{"formula": "SnAlAu4Mg2", "sg": "R-3m", "xc": "r2SCAN meta-GGA", "remark": "metallic, and in good metals electrons carry most of the heat", "bulk over shear modulus": 6.49, "longitudinal sound speed [km/s]": 3.14, "transverse sound speed [km/s]": 1.12, "mean sound speed [km/s]": 1.28, "Debye temperature [K]": 145, "minimum lattice thermal conductivity [W/(m K)]": 0.43}
{"formula": "ZnC2S2O6F6", "sg": "R-3", "xc": "r²SCAN+rVV10", "bulk over shear modulus": 1.47, "longitudinal sound speed [km/s]": 3.67, "transverse sound speed [km/s]": 2.19, "mean sound speed [km/s]": 2.43, "Debye temperature [K]": 313, "minimum lattice thermal conductivity [W/(m K)]": 0.84}
{"formula": "In2Ba5Sb6", "sg": "Pbam", "xc": "r²SCAN+rVV10", "bulk over shear modulus": 1.57, "longitudinal sound speed [km/s]": 3.38, "transverse sound speed [km/s]": 1.98, "mean sound speed [km/s]": 2.20, "Debye temperature [K]": 195, "minimum lattice thermal conductivity [W/(m K)]": 0.36}
{"formula": "M-YTaO4", "sg": "C2/c", "xc": "r2SCAN meta-GGA", "bulk over shear modulus": 2.12, "longitudinal sound speed [km/s]": 5.94, "transverse sound speed [km/s]": 3.19, "mean sound speed [km/s]": 3.57, "Debye temperature [K]": 461, "minimum lattice thermal conductivity [W/(m K)]": 1.3, "expt.": "mean speed of sound 2.948 km/s (polycrystal, ultrasonic pulse echo)"}